DFT results

* wurtzite aluminium antimonide (space group P63mc), -1.5% (0001) biaxial strain: mBJ calculated electronic band gap 1.55 eV; vs measured: unstrained AlSb (F-43m): band gap 1.62 eV (300 K)
* YPt4In (space group F-43m): r2SCAN+rVV10 formation energy from the elements -0.87 eV/atom
* Nb5Ru (space group P4/mmm), +0.8% [100] uniaxial strain: HSE06 (remark: without LO-TO splitting) ω_max(Γ) 253 cm⁻¹
* GaH5Sr (space group P21): PBEsol formation energy from the elements -0.27 eV/atom
* HfPtS3Te (space group P3m1): PBEsol+SOC density of states within about 0.2 eV of the Fermi energy 0.183 states/eV per atom
* MoRuV2 (space group P4/mmm): vdW-DF2 V/N 14.8 A^3/atom
* PdAg7 (space group Fm-3m): MACE-MPA-0 (machine-learned potential) V/N 17.6 A^3/atom
* AgIn4Ni (space group P4/mmm), pressure: 6 GPa: r²SCAN a 4.323 angstrom, c-axis length 6.484 angstrom, ρ_calc 8.575 g/cm^3, average nearest-neighbor distance 2.650 angstrom, shortest Ni nearest-neighbour distance 2.623 angstrom, maximum first-shell bond length around nickel 2.623 angstrom
* high-pressure hexagonal dilithium carbonate: PET-MAD-S 1.6 (machine-learned potential) V/N 8.0 A^3/atom; vs measured: Li2CO3 (C2/c): volume 9.88 Å³/atom (diffraction)
* CdZn2HgSeTe3 (space group Cm), -1% biaxial strain in the (001) plane: r²SCAN calculated electronic band gap 0.71 eV
* CsInSe2 (space group C2/c): r²SCAN mean bond length at the In site for 4-fold coordination 2.608 angstrom
* FeMn2Ru (space group Pmm2), pressure: 4 GPa: HSE06 V/N 10.7 A^3/atom